| formula | space group | system | functional | result | measured |
|---|---|---|---|---|---|
| orthorhombic cesium zinc iron telluride (CsZnFeTe3) | Ama2 | - | r2SCAN linear response | magnon bandwidth by linear response 201 meV; Curie-Weiss temperature by linear response -1711 K; magnon speed by linear response 93.2 km/s | - |
| orthorhombic vanadium iridium arsenide (VIrAs) | Pnma | - | r2SCAN linear response | magnon bandwidth by linear response 229 meV; Curie-Weiss temperature by linear response -865 K; magnon speed by linear response 71.7 km/s | - |
| tetragonal Sr2CuO2Cl2 | I4/mmm | - | r2SCAN linear response | magnon bandwidth by linear response 480 meV; Curie-Weiss temperature by linear response -272 K; mean-field Néel temperature by linear response 410 K | highest magnon energy 310 meV |
| cubic perovskite RbCoF3 | - | - | r2SCAN linear response | magnon bandwidth by linear response 46 meV; Curie-Weiss temperature by linear response -259 K; magnon speed by linear response 16.7 km/s | Curie-Weiss temperature -180 K |
| tetragonal copper iron selenide (CuFeSe2) | P-42m | - | r2SCAN linear response | magnon bandwidth by linear response 162 meV; Curie-Weiss temperature by linear response -1084 K; magnon speed by linear response 67.2 km/s | - |
| orthorhombic sodium manganese phosphide (NaMnP) | Pnma | - | r2SCAN linear response | magnon bandwidth by linear response 99 meV; Curie-Weiss temperature by linear response -1799 K | - |
| tetragonal manganese chromium oxide (MnCr2O6) | P4_2/mnm | transition: Curie | r2SCAN linear response | magnon bandwidth by linear response 347 meV | - |
| tetragonal cesium iron oxide (CsFeO2) | I-42d | - | r2SCAN linear response | magnon bandwidth by linear response 198 meV; Curie-Weiss temperature by linear response -1626 K; magnon speed by linear response 63.2 km/s | - |